SiC2 in P-3m1, -0.5% isotropic strain within the (0001) plane | Tersoff (force field) | lowest optical phonon frequency at Γ (imaginary shown as negative): 270.1 cm⁻¹
Mn6AuGaC2 in P4/mmm, +1% isotropic strain within the (100) plane | WC | DOS at the Fermi level: 0.836 states/eV per atom | spin polarization ratio near the Fermi energy: -18.53 % | largest local spin magnetic moment μ_spin: 2.904 μ_B
Fe3CoNi2 in C2/m, +1% uniaxial strain along [001] | PBE | average DOS within approximately ±0.2 eV of the Fermi level: 0.892 states/eV per atom | spin polarization ratio near the Fermi energy: -60.40 % | largest local spin magnetic moment μ_spin: 2.631 μ_B | total energy per atom referenced to zero strain: 0.773 meV per atom | uniaxial stress σ (positive in tension): 2.075 GPa
Ir2AgCuAl12 in P3m1, under 5 GPa | r2SCAN | average volume per atom: 15.4 Å^3/atom
Li2GeO3 in Cmc2_1, -0.5% isotropic strain within the (010) plane | PBE+D3(BJ) | computed direct gap Eg,dir: 3.711 eV [expt.: unstrained Li2GeO3 (Cmc21): optical gap = 6.0 eV]
Nb3MoS8 in R3m | LDA | average volume per atom: 17.7 Å^3/atom
PtAg3 in Pm-3m | PW91 | average DOS within approximately ±0.2 eV of the Fermi level: 0.282 states/eV per atom | mean Fermi velocity ⟨vF⟩: 8.598 10⁵ m/s
willemite-II Si3N4, +3% isotropic strain within the (001) plane | PBEsol | total energy per atom referenced to zero strain: 19.41 meV per atom | avg. in-plane stress (+ = tension): 10.88 GPa